DFT results

rock-salt zirconium(IV) carbide (space group Fm$\bar{3}$m), biaxially strained by +3% in the (110) plane, cell otherwise fixed / HSE06 / lowest optical phonon at the zone centre (negative if imaginary) 328.3 cm⁻¹
monoclinic Au$_2$SrBa$_3$O$_4$I$_2$ (space group Cm) / r2SCAN (remark: doubtful) / mean electron mass 0.64 m_e
cubic V$_2$Hf, at the lattice parameters of TaV$_2$ / PET-OMat-S (machine-learned potential) / lowest optical phonon at the zone centre (negative if imaginary) 136.3 cm⁻¹
CdI2-type stannic selenide, +2% strain along the [0001] axis, no transverse cell relaxation / HSE06+D3(BJ) / calculated band gap 1.33 eV; vs lab value: unstrained SnSe2 (1T layered hexagonal (trigonal), P-3m1): band gap = 1.21 eV (77.6 K, scanning tunneling spectroscopy)
orthorhombic Na$_2$GeBrCl$_3$ (space group Amm2) / HISS (remark: doubtful: the cell and its end members may not have kept one structure) / energy of mixing from Na2GeBr4 and Na2GeCl4 in the Cmmm structure -5.022 meV/atom
Mg2Hg5S7 (space group R3m) / MACE-MPA-0 (machine-learned potential) / volume 26.0 Å³/atom
rhombohedral Sn$_7$Si (space group R3m), biaxially strained by +1.5% in the (11$\bar{2}$0) plane, cell otherwise fixed / HSEsol / calculated band gap 0.00 eV
orthorhombic Ga$_2$ZrHf$_5$N$_2$ (space group Amm2) / HSE06 / volume 16.5 Å³/atom
ordered Ga0.5Al0.25In0.25As0.75Sb0.25 (space group Cm), under biaxial strain of +2% in the (100) plane, other dimensions fixed / PET-OMat-S (machine-learned potential) (remark: without LO-TO splitting) / top optical phonon 313 cm-1
AgCuZnSiSe4 (space group I-4), +1% biaxial strain in the (100) plane / r2SCAN / energy relative to the unstrained cell 0.981 meV/atom / mean in-plane stress, positive in tension 0.686 GPa
rhombohedral yttrium orthoscandate (space group R3c) / PBEsol / volume 12.6 Å³/atom
monoclinic NbTeS (space group P2/m) / r2SCAN+D3(BJ) / volume 23.2 Å³/atom
trigonal AlSCl (space group P3m1), uniaxially strained by +0.5% along [1$\bar{1}$00] / r2SCAN+D3(BJ) (remark: without LO-TO splitting) / top optical phonon 583 cm-1
orthorhombic Al$_2$In$_3$NP$_4$ (space group Imm2) / r2SCAN+rVV10 / calculated band gap 0.46 eV
trigonal Mg$_3$STe$_2$ (space group P$\bar{3}$m1) / r2SCAN / hole mass (harmonic mean over directions) 0.377 m_e
monoclinic InTl$_3$K$_2$Cl$_6$ (space group C2) / HSE06 / calculated band gap 3.61 eV
orthorhombic Lu$_3$GeSe$_2$ (space group Immm) / r2SCAN-L / density of states within about 0.2 eV of the Fermi level 0.262 states/eV per atom
MgBeSnPbP2As2 (space group P1) / SevenNet-0 (machine-learned potential) / transverse speed of sound in a polycrystal 1.605 km/s / elastic Debye temperature 184.4 K
1T-tantalum disulphide (space group P$\bar{3}$m1), uniaxially strained by +2.4% along [11$\bar{2}$0] / optB88-vdW / volume 19.9 Å³/atom; vs lab value: unstrained TaS2 (Fmm2): volume = 35.06 Å³/atom (diffraction)
cubic InCuAgSc (space group F$\bar{4}$3m), biaxially strained by +2% in the (001) plane, cell otherwise fixed / SG4 / calculated band gap 0.00 eV
tetragonal In$_2$K$_3$Br$_5$ (space group I4/mmm), +1.12% shear, axes [110] and [001] / PET-OMat-S (machine-learned potential) / lowest optical phonon at the zone centre (negative if imaginary) 17.42 cm⁻¹
Cu2InCoSe4 (space group I-42m) / r2SCAN / lowest optical phonon at the zone centre (negative if imaginary) 66.24 cm⁻¹
tetragonal InSc$_2$YN$_4$ (space group I4/mmm), uniaxially strained by -1% along [110] / GW (G0W0@PBEsol) / calculated band gap 1.64 eV
monoclinic SrGeAs$_2$O$_8$ (space group C2/m), at the lattice parameters of SrGeP$_2$O$_8$ / HSE06 / calculated smallest direct gap 5.388 eV